{"formula": "tetragonal Zr3Si(121) surface", "sg": "P4_2/n", "xc": "r²SCAN", "surface energy γ [J m⁻²]": 2.00}
{"formula": "rhombohedral manganese(III) oxide (Mn2O3)", "sg": "R-3", "xc": "r²SCAN", "largest site-resolved magnetic moment [μB]": 3.93, "saturation magnetic polarisation Js [T]": 0.00, "expt.": "Mn2O3 (Pbca): ordered moment = 3.5 μB (for Mn, 2 K, neutron powder diffraction)"}
{"formula": "orthorhombic HfZr7Si10Se2", "sg": "Amm2", "xc": "r²SCAN", "volume [Å^3/atom]": 17.6}
{"formula": "LaSiBO5 stillwellite", "sg": "P3_1", "case": "neutral point defect V_O", "xc": "r²SCAN", "change in net magnetic moment per vacancy [μB]": 0.00}
{"formula": "cubic Rb8PtTe3", "sg": "Pm-3m", "xc": "HSE06+D3", "calculated lowest direct bandgap [eV]": 3.02, "calculated electronic band gap Eg with SOC included [eV]": 2.56, "D_calc [g/cm3]": 3.84, "energy relative to the most stable decomposition products [meV per atom]": 71}
{"formula": "Hf2Pt2SnGe", "sg": "I-42d", "xc": "HSE", "calculated lowest direct bandgap [eV]": 1.34, "calculated electronic band gap Eg with SOC included [eV]": 1.24}
{"formula": "tetragonal Zr7AgGa2", "sg": "P4/mmm", "case": "neutral point defect V_Ga", "xc": "r²SCAN", "change in net magnetic moment per vacancy [μB]": 0.00}
{"formula": "orthorhombic RhSnF7", "sg": "Pnna", "xc": "r²SCAN", "volume [Å^3/atom]": 14.5}